Computed values

crystal, symmetry, case, functional, remark, result, lab value
YZrLi2, Fm-3m, -, HSE06, -, compression modulus 44 GPa, -
orthorhombic Tl2Au2Se3S, Amm2, +1.2% [010] uniaxial strain, GGA-PBEsol, -, computed VBM–CBM gap 0.0 eV, -
cubic K3VSe4, I-43m, -, rVV10, -, E_f -1.0 eV per atom, -
tetragonal Ca2MgNP, P4/mmm, -, PET-OMat-S (machine-learned potential), without LO-TO splitting, highest Γ-point phonon frequency 583 1/cm, -
tetragonal PdCuSbO, P4/nmm, -, MACE-MPA-0 (machine-learned potential), -, volume 19 Å^3/atom, -
rhombohedral Mg2ScTaO6, R3, under biaxial strain of +0.75% in the (0001) plane, HSE06, -, computed VBM–CBM gap 6.1 eV, -
zinc-blende CdSe, F-43m, -3% biaxial strain in the (110) plane, HSE06, -, volume 28 Å^3/atom, unstrained CdSe (P63mc): volume 28.05 Å³/atom (diffraction)
cubic MgPtSi, F-43m, -, r²SCAN, -, volume 17 Å^3/atom, -